Computed values

Formula & Symmetry & System & Theory & Atomic volume [Å^3/atom] & measured \\
\hline
Al & - & at 10 GPa & EAM (force field) & 14.8 & Al (Fm-3m) at ambient pressure: volume 16.41 Å³/atom (diffraction) \\
TiSiN & No. 119 & - & r2SCAN & 11.3 & - \\
ordered Ta$_{0.5}$Nb$_{0.5}$Ge & No. 187 & - & PBEsol & 21.5 & - \\
HfSi2 & Fddd & - & PBEsol & 15.7 & HfSi2 (Cmcm): volume 16.23 Å³/atom (diffraction) \\
rock-salt MgS & Fm-3m & at 15 GPa & r²SCAN+D3(BJ) & 15.0 & MgS (Fm-3m) at ambient pressure: volume 17.61 Å³/atom (diffraction) \\
B2 PdCu & - & -2% uniaxial strain along [110] & MACE-MPA-0 (machine-learned potential) & 13.8 & unstrained PdCu (Pm-3m): volume 13.34 Å³/atom (diffraction) \\
ordered Cd$_{0.5}$Mg$_{0.5}$S$_{0.5}$Se$_{0.5}$ & No. 156 & - & LDA & 24.7 & - \\
hafnium nickel germanide HfNiGe & No. 216 & -3.6% biaxial strain in the (001) plane & WC & 15.6 & - \\
yttrium carbide Y$_{2}$C & No. 166 & -3% uniaxial strain along [0001] & PBE & 22.5 & unstrained Y2C (R-3m): volume 22.71 Å³/atom (diffraction) \\
lithium arsenide Li$_{3}$As & No. 225 & - & PET-MAD-S 1.6 (machine-learned potential) & 14.3 & Li3As (P63/mmc): volume 16.27 Å³/atom (diffraction) \\
antifluorite K$_{2}$Se & - & - & PBEsol & 36.4 & volume 37.69 Å³/atom (diffraction) \\
cubic ReO$_{3}$ & No. 221 & at 15 GPa & revPBE & 12.8 & ReO3 (Pm-3m) at ambient pressure: volume 13.02 Å³/atom (diffraction) \\
aluminum nitride AlN & - & at 5 GPa & MEAM (force field) & 10.2 & AlN (P63mc) at ambient pressure: volume 10.43 Å³/atom (diffraction) \\
KAsS$_{2}$ & No. 166 & - & PBE & 23.6 & - \\
D022 TiAl$_{3}$ & No. 139 & - & PBEsol & 15.6 & - \\
strontium aluminum silicide SrAlSi & No. 187 & - & PBE+D3(BJ) & 24.1 & - \\
O3-NaRhO2 & R-3m & - & PET-OMAD-S (machine-learned potential) & 10.7 & volume 10.75 Å³/atom (diffraction) \\
epsilon-Ti2N & P42/mnm & +1.2% biaxial strain in the (001) plane & PBEsol & 12.3 & unstrained Ti2N (P42/mnm): volume 12.37 Å³/atom (diffraction) \\
In$_{3}$BN$_{4}$ & No. 166 & - & LAK & 11.2 & - \\
molybdenum niobium silicide MoNbSi & No. 156 & - & PBE & 16.7 & - \\
L12 Ag$_{3}$Mg & - & - & MACE-MPA-0 (machine-learned potential) & 18.1 & volume 17.34 Å³/atom (diffraction) \\
marcasite FeS$_{2}$ & No. 58 & - & PBEsol & 13.0 & volume 13.61 Å³/atom (diffraction) \\
rock-salt CsF & No. 225 & - & PBEsol & 26.4 & volume 27.11 Å³/atom (diffraction) \\
L11 PtCu & No. 166 & - & SevenNet-l3i5 (machine-learned potential) & 14.0 & - \\